First-principles data

Ba2Cu2CS (P-6m2); PBEsol; cell volume per atom: 19.9 A^3/atom
TlInAsBr (Fmmm), biaxially strained by -1.5% in the (001) plane; PET-MAD-S 1.6 (machine-learned potential); energy relative to the unstrained structure: 2.784 meV/atom; mean in-plane stress (negative in compression): -0.973 GPa
VAsBr (Cmmm); HSE03; calculated band gap: 0.00 eV
AsTe (Fm-3m), +2.4% uniaxial strain along [111]; PBEsol; longitudinal stress in uniaxial tension (+) or compression (−): 0.887 GPa
spinel MnIn2O4, biaxially strained by +0.75% in the (001) plane; AM05+U; calculated smallest direct gap: 1.030 eV
CuTe (F-43m); SevenNet-l3i5 (machine-learned potential); cell volume per atom: 25.1 A^3/atom; vs observed: CuTe (Pmmn): volume 21.37 Å³/atom (diffraction)
SnPtSe4, two-dimensional structure, uniaxial ΔL/L0 = +1.2% along the in-plane direction orthogonal to a shortest lattice vector; PBE (remark: without LO-TO splitting); highest optical phonon frequency at Γ: 226 cm-1
VWO5 (Pmn21); MACE-MPA-0 (machine-learned potential); cell volume per atom: 13.5 A^3/atom